Crystal	Symmetry	Functional	Cell volume per atom [Å^3/atom]	observed
Y3BeBS7	P63	r²SCAN	20.0	-
ordered Mg0.5Zn0.5CN2	I2_12_12_1, No. 24	r²SCAN	13.4	-
In2Zr3N2	R-3m, No. 166	r²SCAN	16.6	-
ScVCo2Bi2	I-42d	r²SCAN	18.2	-
RhCd14Na3Te16	C2, No. 5	r²SCAN+rVV10	33.3	-
CaZr2O5	Cmcm	r²SCAN	14.8	-
Ir23Nd4La6	R-3m, No. 166	r²SCAN	18.7	-
SnCaNaON	R3m, No. 160	r²SCAN+rVV10	16.1	-
Zr5In7Ga5Sn3	F222	DFT-LDA	19.6	-
BeRb2SiO4	F-43m, No. 216	r²SCAN	13.4	-
Al4BeMg3Si4C9	Cmcm, No. 63	r²SCAN	10.5	-
SnAg2YTe4	R-3m, No. 166	r²SCAN	28.6	-
Tm3AsSe2	Immm, No. 71	r²SCAN	22.8	-
SnPtTe	Pca2_1, No. 29	r²SCAN	23.4	-
PdCu2GeO4	C2/m, No. 12	r²SCAN	12.2	-
MnMg15Se16	Im-3m, No. 229	r²SCAN	20.5	-
Pd6Ba9O2	R3, No. 146	r²SCAN	30.3	-
Al3Cu2Gd3O12	Ia-3d, No. 230	r²SCAN+U	11.4	-
Cu2TiAs2	P-3m1, No. 164	r²SCAN	15.9	-
Hf3SnO2(AsO4)4	C2/m	r²SCAN	13.8	-
Au8PdRh6Ru9	P-62m, No. 189	r²SCAN	14.9	-
Mg5In4Ga2O8(PO4)4	C2/m	r²SCAN+rVV10	10.8	-
Ta4Sr5O15	P-3m1, No. 164	r²SCAN+rVV10	13.2	-
Ni5OF8	P-1, No. 2	r²SCANh	11.0	-
BeSi4O9	C2	HSE	12.1	-
BaC2	P3_121, No. 152	r²SCAN	23.3	-
Tl2TeO3	Pban, No. 50	r²SCAN	21.4	volume 20.07 Å³/atom (diffraction)
SnHfY	P4/nmm, No. 129	r²SCAN	25.8	-
ReVSi4	P6_422, No. 181	r²SCAN	12.6	-
Y3LaGe3	R3c, No. 161	r²SCAN	26.0	-
NH4AgZn2F6	Pmn2_1, No. 31	r²SCAN	9.4	-
VCoO4	P2/c, No. 13	r²SCAN+U	9.0	-